First-principles data

- trigonal BaFeO6I (P312): B1WC (remark: not the ground state) calculated largest E_g near the Fermi energy 2.405 eV, calculated E_gap (HOMO-LUMO) 2.405 eV, maximum spin magnetic moment on a single atom 4.128 Bohr magnetons
- cubic magnesium peroxide, Be on the O site (Be_{O}), doped with 3.12% beryllium: HSE06 hybrid DFT calculated largest E_g near the Fermi energy 4.072 eV, calculated E_gap (HOMO-LUMO) 4.072 eV [expt.: MgO2 (Pa-3): optical gap 4.41 eV (nanostructure, UV-Vis absorption)]
- tetragonal Ga2S2Se (I41md), Hg on the Ga site (Hg_{Ga}), substituted fraction x = 1/12: DFT-LDA (remark: doubtful: the moment doesn't fit the electron count, so bands are partly filled on this k-mesh) calculated largest E_g near the Fermi energy 1.848 eV, calculated E_gap (HOMO-LUMO) 0.000 eV
- hexagonal InAl2P2As (P63mc), Ge on the As site (Ge_{As}), substituted fraction x = 1/8: HSE06 hybrid DFT (remark: doubtful) calculated largest E_g near the Fermi energy 0.863 eV, net magnetic moment of the simulation cell (spin only) 0.000 Bohr magnetons, maximum spin magnetic moment on a single atom 0.000 Bohr magnetons